[r2SCAN+D3(BJ)] Al2Zn2K [No. 139]: density of electronic states g(E) within roughly 0.2 eV on either side of the Fermi level = 0.435 states/eV per atom
[GGA-PBEsol] ordered Ba0.5Sr0.5TiO3 [No. 44], +3.6% equibiaxial strain in (010): orientationally averaged effective hole mass (harmonic average) = 1.367 mₑ
[PBE+D3(BJ)] hafnium silicon telluride [No. 129] (remark: without LO-TO splitting): maximum zone-center phonon frequency (no LO-TO splitting) = 327 cm⁻¹
[r2SCAN+rVV10] L10 AuNi, FM ordering (remark: doubtful: it includes the strain energy of another functional's geometry): ΔEf = 0.13 eV/atom
[PET-OMat-S (machine-learned potential)] WPtSe4 [Pmn21] (remark: doubtful: it includes the strain energy of another functional's geometry): ΔEf = -0.23 eV/atom
[PET-OMat-S (machine-learned potential)] GeSc2Te4 [No. 119]: ΔEf = -0.81 eV/atom
[PET-MAD-S 1.6 (machine-learned potential)] rutile-type zirconia, +3.6% equibiaxial strain in (001) (remark: without LO-TO splitting): maximum zone-center phonon frequency (no LO-TO splitting) = 724 cm⁻¹; vs observed: unstrained ZrO2 (monoclinic, P21/c): highest zone-centre phonon 753 cm⁻¹ (powder, Raman spectroscopy)
[GGA-PBE] ordered PbHf0.5Zr0.5O3 [No. 123] (remark: doubtful): orientationally averaged effective hole mass (harmonic average) = 1.731 mₑ
[HSE06@PBE] rock-salt CsF [Fm-3m]: calculated Eg = 7.24 eV; vs observed: band gap 10.0 eV
[GFN1-xTB (tight binding)] Mo2S3Se [P3m1], +2.4% uniaxial strain along [1-100] (remark: doubtful: it relaxed to a cell whose proportions differ from the given one's by over 8%): average electron effective mass = 0.81 mₑ
[SevenNet-0 (machine-learned potential)] Cu2TlSe2O10 [C2/m], +3% biaxial strain in the (001) plane (remark: doubtful: it relaxed to a cell whose proportions differ from the given one's by over 8%): strain energy per atom = 2.998 meV atom⁻¹, mean in-plane stress (negative in compression) = 0.925 GPa
[PET-OMat-S (machine-learned potential)] AlAg3Co2 [No. 10]: frequency of the lowest Γ-point optical mode (negative values denote imaginary frequencies) = 46.28 cm⁻¹
[PBE+D3(BJ)] W2NbS4Se2 [Cm]: crystallographic density Dx = 7.435 g/cm³, mean NN distance = 2.443 Å, lattice parameter a = 12.27 Å, unit-cell parameter b = 3.256 Å, lattice constant c = 9.605 Å, β angle of the conventional unit cell = 119.6 °
[PBE+U] Cr2Li4O5 [No. 70]: lattice parameter a = 5.755 Å, unit-cell parameter b = 8.521 Å, lattice constant c = 18.16 Å
[GGA-PBEsol] PbGeO4 [Pmn21], on the lattice of SnGeO4: mean NN distance = 1.934 Å, avg. NN distance at the Pb site (6 neighbors) = 2.102 Å
[r²SCAN] fluorite-type cobalt disilicide [No. 225], +2.4% uniaxial deformation along [111]: density of electronic states g(E) within roughly 0.2 eV on either side of the Fermi level = 0.328 states/eV per atom, average electron speed at the Fermi level = 7.720 10⁵ m/s, strain energy per atom = 5.329 meV atom⁻¹, uniaxial stress (tension positive) = 5.713 GPa
[r²SCAN] ordered Ge0.875Si0.125 [No. 156]: atomic volume = 22.5 Å³/atom
[LDA] cubic copper(I) telluride: ΔEf = 0.18 eV/atom; vs observed: Cu2Te (phase not stated): formation enthalpy -10 kcal/mol, or -0.145 eV/atom (298 K)
[GGA-PBEsol] NiCuAl2 [Imm2], -0.5% uniaxial strain along [001] (remark: doubtful): uniaxial stress (tension positive) = -0.883 GPa
[PET-OMat-S (machine-learned potential)] SnNi2Sc2Te [No. 160] (remark: without LO-TO splitting): maximum zone-center phonon frequency (no LO-TO splitting) = 245 cm⁻¹
[GGA-PBEsol] rocksalt lead sulfide, P = 4 GPa: atomic volume = 24.2 Å³/atom; vs observed: PbS (Fm-3m) at ambient pressure: volume 26.06 Å³/atom (250 K, diffraction)
[LDA] MoTiN2 [No. 187], P = 4 GPa: density of electronic states g(E) within roughly 0.2 eV on either side of the Fermi level = 0.558 states/eV per atom, average electron speed at the Fermi level = 2.807 10⁵ m/s
[PBE+D3(BJ)] cadmium chloride [No. 166], in the unit cell of CdBr2 (remark: without LO-TO splitting): maximum zone-center phonon frequency (no LO-TO splitting) = 201 cm⁻¹
[GGA-PBEsol] CrMoLi4O8 [No. 38], -2.4% uniaxial deformation along [010] (remark: doubtful): average electron effective mass = 4.75 mₑ